First-principles data

Calculations on CaMg3Te4 (#123) (start: r²SCAN) with GW (G₀W₀@r²SCAN) yield a calculated bandgap energy of 1.6 eV.
With r²SCAN+rVV10, we obtain for YBiHfO5 (P21/c) a D_calc of 8.19 g cm⁻³, a signed distance to the hull of all other phases (positive above) of 42 meV atom⁻¹ and a cohesive energy of 6.56 eV/atom.
Calculations on CsCuZnF6 (#8) with r²SCAN+U yield a maximum local magnetic moment of 1.19 μ_B, a saturation magnetization of 0.00 T and a ferromagnetic stabilization energy relative to the lowest competing magnetic order of -51 meV per magnetic atom.
With HSE06, we obtain for BeV2O6 (P3212) a cell volume per atom of 15 Å³/atom.
Calculations on LaIn3O6 (P21/c) with r²SCAN yield a D_calc of 6.99 g cm⁻³ and a signed distance to the hull of all other phases (positive above) of 20 meV atom⁻¹.
Calculations on Ni3Ge2 (R-3m) with r²SCAN yield a cell volume per atom of 13 Å³/atom.
With optB86b-vdW, we obtain for Zn6In3GaAl2S15 (#157) a D_calc of 4.03 g cm⁻³ and a signed distance to the hull of all other phases (positive above) of 68 meV atom⁻¹.
Calculations on FeAlVO5 (#15) with r²SCAN+U yield a magnetization M of 0.5 μB/atom.
Calculations on AgZn2InSe4 (P-3m1) with HSEsol yield a magnetization M of 0.0 μB/atom.
With r²SCAN, we obtain for AlSiTe3 (#162) a cell volume per atom of 31 Å³/atom.
Calculations on Mo2NiPt3 (#51) with r²SCAN yield a magnetization M of 0.0 μB/atom.
With SCAN, we obtain for MnCr2VTe6 (R-3) a D_calc of 6.33 g cm⁻³ and a DOS(EF) of 0.34 per eV per atom.
Calculations on MnAl2Sn (#63) with r²SCAN yield a maximum local magnetic moment of 3.12 μ_B, a saturation magnetization of 0.00 T, a magnitude of the spin polarisation P at the Fermi energy of 0.00 % and a ferromagnetic stabilization energy relative to the lowest competing magnetic order of -19 meV per magnetic atom.
With r²SCAN, we obtain for BaCrHfO6 (#7) a D_calc of 6.10 g cm⁻³, a signed distance to the hull of all other phases (positive above) of 70 meV atom⁻¹ and a cohesive energy of 6.13 eV/atom.
Calculations on Cr2GeO6 (#136) with r²SCAN+U yield a maximum local magnetic moment of 1.87 μ_B, a saturation magnetization of 0.55 T, a magnitude of the spin polarisation P at the Fermi energy of 100 % and a ferromagnetic stabilization energy relative to the lowest competing magnetic order of 33 meV per magnetic atom.
With r²SCAN, we obtain for ScAl2N3 (#62) an enthalpy of formation of -1.5 eV/atom.
With r²SCAN, we obtain for Sr2Y2O5 (#11) a cell volume per atom of 15 Å³/atom.
With r²SCAN, we obtain for a (20-21)-oriented surface of CoRu (#194) a workfunction of 4.7 eV.
With r²SCAN+U, we obtain for CoRh3O6 (#62) a magnetization M of 0.2 μB/atom.
With r²SCAN, we obtain for Ag2NbSbO6 (#5) a cell volume per atom of 16 Å³/atom.
With r²SCAN+rVV10, we obtain for InRuO3 (#62) a D_calc of 7.94 g cm⁻³, a signed distance to the hull of all other phases (positive above) of 148 meV atom⁻¹, a cohesive energy of 4.94 eV/atom and a DOS(EF) of 0.10 per eV per atom.
Calculations on CuHgPCl (#12) with r²SCAN+rVV10 yield a cell volume per atom of 22 Å³/atom.
With r²SCAN, we obtain for a (101)-oriented surface of CsKCu4F12 (#119) (remark: may be polar) a surface energy σ of 0.4 J m⁻².
With r²SCAN+rVV10, we obtain for Mg4InPSe4 (#186) a magnetization M of 0.0 μB/atom.
With the RPA on formation and cohesion (on r²SCAN's orbitals), we obtain for Mg2OF2 (#166) a formation energy from exact exchange plus RPA correlation (EXX+RPA) of -3.44 eV/atom and a RPA atomization energy per atom of 4.77 eV/atom.
With DD-r²SCANH, we obtain for aluminum fluoride (#160) an energy by which the lowest direct gap exceeds the band gap with the DD-r2SCANH functional of 0.00 eV.
Calculations on Ti2Mn3Al (#194) with r²SCAN yield an enthalpy of formation of -0.2 eV/atom.
Calculations on Cs3NaGe2Si2 (#62) with r²SCANh yield a cell volume per atom of 37 Å³/atom.
Calculations on Be4SnS4 (I41md) with r²SCAN+rVV10 yield a D_calc of 3.25 g cm⁻³, a signed distance to the hull of all other phases (positive above) of 260 meV atom⁻¹, a cohesive energy of 4.32 eV/atom and a DOS(EF) of 0.10 per eV per atom.
With r²SCAN, we obtain for TiWC2 (#166) a D_calc of 10.42 g cm⁻³, a cohesive energy of 7.47 eV/atom and a DOS(EF) of 0.29 per eV per atom.
Calculations on hafnium phosphide (#194) with r²SCAN+rVV10 yield a magnetization M of 0.0 μB/atom.
With the RPA on formation and cohesion (on r²SCAN's orbitals), we obtain for antifluorite sodium oxide a formation energy from exact exchange plus RPA correlation (EXX+RPA) of -1.43 eV/atom and a RPA atomization energy per atom of 2.92 eV/atom. As measured, it has a formation enthalpy of -418 kJ/mol (298 K, NIST-JANAF thermochemical tables) and a cohesive energy of 210.3 kcal/mol, or 3.04 eV per atom (experimental atomization energy per formula unit).